Calculated properties

open-framework Si (Si24) in Cmcm by r²SCAN => wavenumber of the lowest-lying optical phonon at the Brillouin zone centre (negative if imaginary) 58.83 1/cm
TaWAl6 in P-6m2, No. 187 by PET-OMat-S (machine-learned potential) (remark: without LO-TO splitting) => highest optical phonon frequency at Γ 367 1/cm
Rh2NiCu2Al5 in C2/m, No. 12 by GGA-PBE => calculated band gap 0.00 eV
NiFeSb in F-43m by PET-OMat-S (machine-learned potential) (remark: not the ground state) => V/N 16.8 A^3/atom
BaCrSb2 in I4/mmm, No. 139, +1.6% uniaxial strain along [001] by GGA-PBEsol => average lateral strain -0.490 %
Tb6Co2Ga in Immm by GGA-PBE => formation energy per atom -0.28 eV/atom
bismuth oxyselenide in I4/mmm, No. 139 by LDA => V/N 17.8 A^3/atom; vs lab value: volume = 18.49 Å³/atom (diffraction)
CdHgZnTe3 in Imm2 by Stillinger-Weber (force field) (remark: without LO-TO splitting) => highest optical phonon frequency at Γ 258 1/cm
wurtzite mercury selenide by GGA-PBEsol (remark: doubtful) => VRH shear modulus G 12.93 GPa, Hill-averaged Young's modulus 35.77 GPa, elastic stiffness c11 69.22 GPa, elastic stiffness c12 46.81 GPa, elastic stiffness c13 36.52 GPa, elastic stiffness c33 81.23 GPa; vs lab value: HgSe (F-43m): shear modulus = 14.8 GPa (isotropic average of measured elastic constants)
MnCoPt4Al2 in R-3m, No. 166 by PET-OMat-S (machine-learned potential) => formation energy per atom -0.58 eV/atom
In6WSSe4, sheet by LDA => near-Fermi-level density of states (DOS, window half-width ≈ 0.2 eV) 0.460 states/eV per atom
EuMg2Sb2 in P-3m1, No. 164 by r²SCAN (remark: doubtful: it includes the strain energy of another functional's geometry) => formation energy per atom -0.91 eV/atom